First-principles data

According to r2SCAN+rVV10, TaNbW$_{2}$Se$_{8}$ [P-6m2, #187] has a density of states within about 0.4 eV of the Fermi energy of 0.360 states/eV per atom. At the SCAN level, In$_{3}$PSb$_{2}$ [Cmcm, #63] (remark: doubtful: the cells may differ in a second way, such as a distortion that only some of them made, so their differences needn't come from the stated change) shows a density of states within about 0.4 eV of the Fermi energy of 0.420 states/eV per atom. At the PBEsol level, Ta2Nb3TiC6 [Pm] (-1.2% uniaxial strain along [010]) shows a density of states within about 0.4 eV of the Fermi energy of 0.333 states/eV per atom, an E(ε) − E(0) of 2.660 meV/atom and a longitudinal stress in uniaxial tension (+) or compression (−) of -6.436 GPa. At the PBEsol level, InLiTe [Pnma, #62] (in the unit cell of NaLiTe) shows a density of states within about 0.4 eV of the Fermi energy of 0.134 states/eV per atom. Experiment gives Ni0.5Pt0.5 (alloy, Fm-3m) an ordered moment of 0.28 μB (for Ni, magnetic diffuse neutron scattering). According to r2SCAN, L10 NiPt [P4/mmm] (spins ferromagnetic) has a density of states within about 0.4 eV of the Fermi energy of 1.032 states/eV per atom, a spin polarisation of the electronic states near the Fermi level of -59.47 % and a maximum site-projected spin moment of 0.926 μ_B. According to PBEsol, Lu$_{2}$CoRu$_{5}$B$_{4}$ [Cmmm, #65] (biaxial ε$_{∥}$ = +1%, (010) plane) has a density of states within about 0.4 eV of the Fermi energy of 0.659 states/eV per atom, an E(ε) − E(0) of 2.980 meV/atom and a half-trace of the in-plane stress tensor (compression negative) of 3.813 GPa. At the LDA level, TaRuN$_{2}$ [P-6, #174] (at 1.5 GPa) shows a density of states within about 0.4 eV of the Fermi energy of 0.658 states/eV per atom. According to LDA, MoC [P3m1, #156] (biaxial ε$_{∥}$ = +3%, (0001) plane) (remark: doubtful: the average over energy may be far from the value at the Fermi level itself, and can even change the other way) has a density of states within about 0.4 eV of the Fermi energy of 0.448 states/eV per atom. At the PBEsol level, Ba$_{4}$Co$_{2}$P$_{3}$Cl$_{3}$ [C2/m, #12] shows a density of states within about 0.4 eV of the Fermi energy of 0.569 states/eV per atom, a spin polarisation of the electronic states near the Fermi level of -53.77 % and a maximum site-projected spin moment of 1.287 μ_B. According to PBEsol, Ni7Al2Pb2 [P-6m2] has a density of states within about 0.4 eV of the Fermi energy of 0.603 states/eV per atom. According to PBE, CuCr2O4 [Fd-3m] (remark: doubtful) has a density of states within about 0.4 eV of the Fermi energy of 0.514 states/eV per atom and a spin polarisation of the electronic states near the Fermi level of 98.71 %. At the r2SCAN level, Ti$_{3}$MoAl$_{8}$ [Imm2, #44] (under biaxial strain of +3% in the (001) plane, other dimensions fixed) shows a density of states within about 0.4 eV of the Fermi energy of 0.556 states/eV per atom, an E(ε) − E(0) of 23.13 meV/atom and a half-trace of the in-plane stress tensor (compression negative) of 7.665 GPa. According to r2SCAN, CoPd$_{3}$Cu$_{2}$Sn$_{6}$ [P-3m1, #164] (in the unit cell of CoAu$_{3}$Cu$_{2}$Sn$_{6}$) has a density of states within about 0.4 eV of the Fermi energy of 0.518 states/eV per atom. At the r2SCAN+D4 level, In$_{2}$PI [P3m1, #156] shows a density of states within about 0.4 eV of the Fermi energy of 0.168 states/eV per atom. At the r2SCAN level, ZrWAlC [P-6m2, #187] shows a density of states within about 0.4 eV of the Fermi energy of 0.500 states/eV per atom. At the PBEsol level, Pt$_{3}$Ir$_{5}$Si$_{4}$ [P3m1, #156] (in the unit cell of Pt$_{3}$Ni$_{5}$Si$_{4}$) shows a density of states within about 0.4 eV of the Fermi energy of 0.395 states/eV per atom. At the optB88-vdW level, Ta$_{3}$NbS$_{4}$Se$_{4}$ [P3m1, #156] (remark: doubtful) shows a density of states within about 0.4 eV of the Fermi energy of 0.667 states/eV per atom. At the LDA level, Si8C7Ge [P3m1] (at 4 GPa) shows a density of states within about 0.4 eV of the Fermi energy of 0.111 states/eV per atom. At the PBEsol level, FeRu [Pm-3m, #221] (biaxial ε$_{∥}$ = +2%, (001) plane) shows a density of states within about 0.4 eV of the Fermi energy of 0.956 states/eV per atom, a maximum site-projected spin moment of 2.432 μ_B, an E(ε) − E(0) of 0.897 meV/atom and a half-trace of the in-plane stress tensor (compression negative) of 1.817 GPa. In experiments on FeTe (P4/nmm), the ordered moment is 2 μB (for Fe, approximate value, slight excess Fe, neutron diffraction). According to LDA, FeTe [Cmme, #67] has a density of states within about 0.4 eV of the Fermi energy of 0.871 states/eV per atom and a maximum site-projected spin moment of 1.644 μ_B. According to optB88-vdW, Pb$_{2}$Si$_{6}$C$_{7}$Ge [P3m1, #156] (in the unit cell of Sn$_{2}$Si$_{6}$C$_{7}$Ge) has a density of states within about 0.4 eV of the Fermi energy of 0.147 states/eV per atom. At the LDA level, Hf$_{2}$WTaO$_{8}$ [Cmmm, #65] (biaxial ε$_{∥}$ = -3%, (001) plane) shows a density of states within about 0.4 eV of the Fermi energy of 0.533 states/eV per atom and a half-trace of the in-plane stress tensor (compression negative) of -10.38 GPa. According to PBEsol, ordered WGe$_{0.5}$Si$_{1.5}$ [Pm, #6] (uniaxial [001] strain of -1.5%) has a density of states within about 0.4 eV of the Fermi energy of 0.158 states/eV per atom, an E(ε) − E(0) of 4.591 meV/atom and a longitudinal stress in uniaxial tension (+) or compression (−) of -7.265 GPa. At the PBEsol level, WSi$_{3}$O$_{8}$ [Pmm2, #25] shows a density of states within about 0.4 eV of the Fermi energy of 0.224 states/eV per atom.